1. orthorhombic ordered W0.6Mo0.4O3 [Pnma, No. 62]: r2SCAN+rVV10 magnetic moment 0.00 μB per atom
2. CdI2-type HfSe2: an optimally tuned hybrid with spin-orbit coupling calculated band gap 1.16 eV; vs lab value: band gap = 1.13 eV (CdI2 type, indirect, optical absorption)
3. orthorhombic Zn(OH)F [Pnma, No. 62]: r²SCAN volume 9.3 Å³ per atom; vs lab value: volume = 9.38 Å³/atom (diffraction)
4. tetragonal NaHfTaV2Ge2O [P4/nmm, No. 129]: r²SCAN formation energy -0.99 eV per atom
5. orthorhombic Co7Ge2 [Cmcm, No. 63]: r²SCAN volume 11.3 Å³ per atom
6. ZrTiGe2 [Pmn21]: r2SCAN+rVV10 bulk modulus 137 GPa
7. Ni4Ga2Ge5 [R-3m]: PBEsol density 7.68 g/cm³, states at Fermi level 0.39 per eV per atom
8. monoclinic NaSr4GaAs2Te3 [P21/c, No. 14]: r2SCANh volume 31.9 Å³ per atom
9. hexagonal LiRe3N6 (0001) [P63/mcm, No. 193]: r²SCAN surface energy 0.38 J/m²
10. TlZnInF6 [Pnma]: r²SCAN formation energy -2.56 eV per atom
11. Zn4(O2)(SeO4)3 [I-4], (121) surface: r²SCAN (remark: perhaps lowered by a distortion) surface energy 0.42 J/m²
12. hexagonal HfTi2O3 [P-62m, No. 189]: r²SCAN formation energy -2.78 eV per atom
13. orthorhombic BiAlO3 [Pcca, No. 54]: r²SCAN static dielectric constant 25.4; vs lab value: BiAlO3 (rhombohedral, R3c): static permittivity = 94.2 (ceramic, 298 K)
14. orthorhombic ScAsO3 [Pnma, No. 62]: HSE06 calculated least direct gap 3.76 eV
15. hexagonal Ba3Sc2Te2O12 (10-11) [P-6m2, No. 187]: r²SCAN (remark: may be polar) surface energy 1.02 J/m²
16. hexagonal TaW3N6 [P63/mcm, No. 193]: r²SCAN volume 11.2 Å³ per atom
17. tetragonal Ba3BN3 [P4/mmm, No. 123]: HSE06 calculated band gap 1.38 eV
18. rhombohedral SrCu2Ga [R-3m, No. 166]: r²SCAN density 5.70 g/cm³, energy above competing phases -19 meV/atom, cohesive energy 3.38 eV/atom, states at Fermi level 0.45 per eV per atom
19. orthorhombic CuHgBe2AlTe5 [C222, No. 21]: r²SCAN volume 26.8 Å³ per atom
20. rhombohedral ScSbSe3 [R3m, No. 160]: derived from HSE06, and from the study of doping limits (r2SCAN+rVV10, against HSE06's band edges) span between the two doping limits 0.89 eV
21. Dy2O2Se [P-3m1]: r²SCAN (remark: 4f moments left out) magnetic moment 0.00 μB per atom
22. orthorhombic BeHfO3 [Pnma, No. 62]: r²SCAN volume 8.7 Å³ per atom
23. Ti7In2Ga2B8 [Pmn21]: r²SCAN density 5.65 g/cm³, energy above competing phases 39 meV/atom, cohesive energy 5.70 eV/atom, states at Fermi level 0.30 per eV per atom
24. orthorhombic FrAsS3 [Immm, No. 71]: HSE06 calculated least direct gap 2.49 eV